compound	symmetry	system	functional	result	expt.
MgZr2H6	R-3m, No. 166	-	r²SCAN	magnetic moment per atom 0.00 μB per atom	-
ε1-Cu3Ge	Pmmn	-	r²SCAN	average volume per atom 12.4 Å3/atom	-
Mg5Rh6Sb	Immm	(001) surface	r²SCAN	γ_surf 1.70 J/m²	-
Na2ZnS2	Ibam, No. 72	-	derived from r2SCAN and from AFQMC on cohesion (with the RPA's size correction)	E_coh/V (AFQMC) 0.1496 eV/Å³	-
CaGa2Se2S2	R-3m, No. 166	-	r2SCAN+rVV10	magnetic moment per atom 0.00 μB per atom	-
LaSnBi	Cmcm	(111) surface	r²SCAN	workfunction 3.73 eV	-
(11-20) AlB2-type thorium disilicide surface	-	-	r²SCAN	γ_surf 0.96 J/m²	-
Cu2Al2Se3S	C2, No. 5	-	r²SCAN	magnetic moment per atom 0.00 μB per atom	-
(21-30) GdHg3 surface	P6_3/mmc, No. 194	-	r²SCAN	γ_surf 0.73 J/m²	-
Sr2Sc2(B2O5)(BO3)2	P-1	-	r²SCAN	bulk modulus B0 114 GPa	-
ordered Ge0.125Si0.875	P-43m, No. 215	-	r2SCAN+rVV10	magnetic moment per atom 0.00 μB per atom	-
(0001) Sb3Te2S surface	P-3m1, No. 164	-	r2SCAN+rVV10	γ_surf 0.16 J/m²	-
boron diselenide (BSe2)	P2_1/c, No. 14	-	diffusion Monte Carlo on cohesion (with LDA's fixed nodes)	DMC cohesive energy 3.952 eV/atom	-
RhSbS	P213	-	r2SCAN+rVV10	energy liberated on incorporation of O2 3.80 eV per molecule; first-step gravimetric O2 capacity 12.5 %	-
monoclinic gallium sesquisulfide	-	-	HSE	average volume per atom 22.3 Å3/atom	volume = 21.34 Å³/atom (294 K, diffraction)
La3PN5	P3m1, No. 156	-	r2SCAN+rVV10	average volume per atom 15.3 Å3/atom	-